First-principles data

Calculations on SrNbNO2 (P4/mmm) with vdW-DF3-opt2 yield a volume of 13.2 Å³/atom. Calculations on Nb2IrGe2 (P4/mbm) with vdW-DF-cx yield a density of states within about 0.2 eV of the Fermi level of 0.832 states/eV per atom. Calculations on Y2GeC (P63/mmc) with HSE yield a lowest optical phonon at the zone centre (negative if imaginary) of 56.89 cm⁻¹. With PBEsol+U, we obtain for the barium copper nickel fluoride BaCuNiF$_6$ (C2, monoclinic) (remark: doubtful: the run may have ended in a false, metastable or unconverged electronic or spin state) a largest spin moment on one atom of 1.788 μB. With r²SCAN, we obtain for lutetium monotelluride (P6$_3$/mmc, hexagonal) a lattice constant a of 4.182 Å, a lattice constant c of 14.47 Å, a density of 9.174 g/cm³ and a mean distance to the nearest neighbour of 2.996 Å. Calculations on the yttrium molybdenum nitride YMoN$_3$ (Ama2, orthorhombic) with r²SCAN yield a volume of 14.6 Å³/atom. Calculations on SrAuO2 (C2/m) (-1.5% uniaxial strain along [010], other dimensions held) with DFT-LDA yield a calculated band gap of 1.48 eV. With GLLB-SC, we obtain for beryllium diphosphide (P2$_1$/c, monoclinic) (ε$_{biax}$ = +1% in the (010) plane) a mean electron effective mass of 0.50 m_e. Calculations on the cadmium vanadium oxide CdV$_2$O$_4$ (Cmcm, orthorhombic) with GGA-PBEsol (remark: not the ground state; doubtful) yield a net magnetic moment of 0.14 μB/atom. With TM, we obtain for Al1 Au3 Bi1 Sb1 (P2$_1$/m, monoclinic) (remark: doubtful: it includes the strain energy of another functional's geometry) a formation energy of -0.06 eV/atom. Calculations on Zr2PtS6 (P-31m) (+1% biaxial strain in the (0001) plane) with DFT-LDA yield an energy relative to the unstrained cell of 1.481 meV/atom and a mean in-plane stress, positive in tension of 1.229 GPa. Calculations on MnFe2PtNi4 (P4/mmm) with DFT-LDA yield an elastic constant C13 of 164.8 GPa, an elastic constant C33 of 335.3 GPa, an elastic constant C44 of 146.9 GPa, a largest spin moment on one atom of 2.757 μB, a magnetocrystalline anisotropy (positive for an easy axis) of -0.376 meV/atom and a magnetocrystalline anisotropy per volume (positive for an easy axis) of -5.493 MJ/m³. Calculations on intermetallic Fe$_7$Co (R-3m, rhombohedral) with AM05 (remark: doubtful: it includes the strain energy of another functional's geometry) yield a formation energy of 0.00 eV/atom. With LDA+U, we obtain for Li3CrO3H3 (R3) a hole mass (harmonic mean over directions) of 2.936 m_e. With r2SCAN+D3(BJ), we obtain for the tantalum titanium selenide TaTiSe$_4$ (P2/m, monoclinic) a density of states within about 0.2 eV of the Fermi level of 0.427 states/eV per atom. With HSE03, we obtain for rubidium calcium hydride (Pm-3m, cubic) (ε$_{biax}$ = +2.4% in the (001) plane) a calculated band gap of 4.20 eV. With GGA-PBEsol, we obtain for intermetallic Ti$_3$Sn (Pm-3m, cubic) (ε$_{biax}$ = +1.6% in the (001) plane) (remark: doubtful: the average over energy may be far from the value at the Fermi level itself, and can even change the other way) a density of states within about 0.2 eV of the Fermi level of 1.421 states/eV per atom. With HSE, we obtain for PbGe4SiN8 (I-4) (+0.8% uniaxial strain along [001]) a lattice constant a of 6.861 Å, a lattice constant c of 7.017 Å, a density of 6.413 g/cm³, a mean distance to the nearest neighbour of 1.816 Å, a shortest distance from Ge to its first shell of neighbours of 1.800 Å and a longest distance from Ge to its first shell of neighbours of 1.910 Å. With PBEsol+DMFT, we obtain for intermetallic Mn$_3$Fe$_4$Co (P2/m, monoclinic) a largest lasting moment of a d shell in the paramagnet of 1.724 μB and a largest instantaneous moment of a d shell of 2.567 μB. Experimentally, unstrained BiVO4 (Pbcn) has a volume of 13.46 Å³/atom (diffraction). Calculations on tetragonal scheelite bismuth vanadate (I4$_1$/a, tetragonal) (uniaxial strain ∥ [001]: -2%) with HSE yield a volume of 12.6 Å³/atom. Calculations on Co3 Ge1 Si1 (Cmcm, orthorhombic) (ε$_{biax}$ = -2.4% in the (001) plane) with LDA (VWN) yield a net magnetic moment of 0.17 μB/atom. Calculations on orthorhombic SRO (strained +0.75% in shear between [100] and [010]) with GGA-PBEsol yield a density of states within about 0.4 eV of the Fermi level of 0.834 states/eV per atom, an energy relative to the unstrained cell of 0.137 meV/atom and a shear stress of 0.505 GPa. Calculations on Ag3 Dy3 Ge1 Si2 (P-62m, hexagonal) with PBEsol+U yield a net magnetic moment of 1.68 μB/atom. Calculations on intermetallic NiCuAl$_2$ (Imm2, orthorhombic) (ε$_{biax}$ = +3% in the (001) plane) with r²SCAN yield a longest distance from Al to its first shell of neighbours of 2.828 Å and a strain normal to the (001) plane of -2.593 %.